yttrium scandate (R3c, #161) by r2SCAN -> atomic volume 12.8 Å³/atom
CaCl2 (R-3m) by r2SCAN+rVV10 -> atomic volume 27.3 Å³/atom [observed: CaCl2 (Pnnm): volume = 28.09 Å³/atom (diffraction)]
cesium magnesium chloride (Cs3Mg2Cl7) (I4/mmm, #139) by r2SCAN+rVV10 -> atomic volume 28.5 Å³/atom [observed: volume = 27.95 Å³/atom (diffraction)]
CsSb(SO4)2 (P1) by r2SCAN+rVV10 -> atomic volume 16.6 Å³/atom